DFT results

We ran rev-vdW-DF2 on HgAsNI2 in Amm2 and found that its ΔHf is 0.21 eV per atom.

When platinum monosilicide in F4̄3m, cubic is calculated with AM05, the ΔHf is -0.35 eV per atom. Measurements on PtSi (Pnma) find a formation enthalpy of -120 kJ/mol (298.15 K).

We ran DFT-LDA on Cd5SSe2Te2 in Imm2 and found that its ΔHf is -0.47 eV per atom.

When the potassium zinc zirconium sulfide K₂ZnZrS₄ in F4̄3m, cubic is calculated with DFT-LDA, the ΔHf is -1.03 eV per atom.